Q: What does GGA-PBE give for NiFe3Sb7As [Pm]?
A: The atomic volume is 20 A^3/atom.

Task: estimate the Stillinger-Weber (force field) result for Hg5Se2Te3 [R3m].
Answer: atomic volume 31 A^3/atom

Q: What does PET-MAD-S 1.6 (machine-learned potential) give for ordered Ge2.5Si1.5C [Cm]?
A: The atomic volume is 17 A^3/atom.

Q: What does PET-OMat-S (machine-learned potential) give for ordered GaP0.5As0.5 [R3m]?
A: The atomic volume is 22 A^3/atom.

Q: What does GGA-PBEsol give for ordered Mg0.5Cd0.5Te [R3m]?
A: The atomic volume is 34 A^3/atom.

Experimentally, AgGaS2 (I-42d) has a volume of 21.30 Å³/atom (diffraction).
Task: estimate the PET-OMat-S+D3(BJ) (machine-learned potential) result for tetragonal silver thiogallate.
Answer: atomic volume 21 A^3/atom

Measurements on ZrGeO4 (I41/a) find a volume of 10.41 Å³/atom (diffraction).
Q: What does PET-OMAD-S (machine-learned potential) give for scheelite zirconium germanate?
A: The atomic volume is 10 A^3/atom.

Task: estimate the PET-OMat-S+D3(BJ) (machine-learned potential) result for CrSiTe3 (chromium silicon telluride) [R-3].
Answer: atomic volume 26 A^3/atom

Experimentally, ZrO2 (P21/c) has a volume of 11.72 Å³/atom (diffraction).
Task: estimate the rigid-ion Morse (force field) result for anatase-type zirconium dioxide.
Answer: atomic volume 14 A^3/atom

Task: estimate the GGA-PBE result for Ge3C [P3m1].
Answer: atomic volume 18 A^3/atom

Task: estimate the PET-OMat-S (machine-learned potential) result for Au4As5P [Cm].
Answer: atomic volume 23 A^3/atom

Task: estimate the GGA-PBE result for PdCoPt6Si8 [Pm].
Answer: atomic volume 15 A^3/atom

Task: estimate the GGA-PBEsol result for IrCo3 [P-6m2].
Answer: atomic volume 12 A^3/atom

Task: estimate the AM05 result for BaSrTi2O6 (BST50) [Fm-3m].
Answer: atomic volume 12 A^3/atom

Q: What does GGA-PBEsol give for SnSi2CGe2 [Imm2]?
A: The atomic volume is 19 A^3/atom.

Task: estimate the GGA-PBEsol result for PbHg3Na4Li8 [Pm-3m].
Answer: atomic volume 20 A^3/atom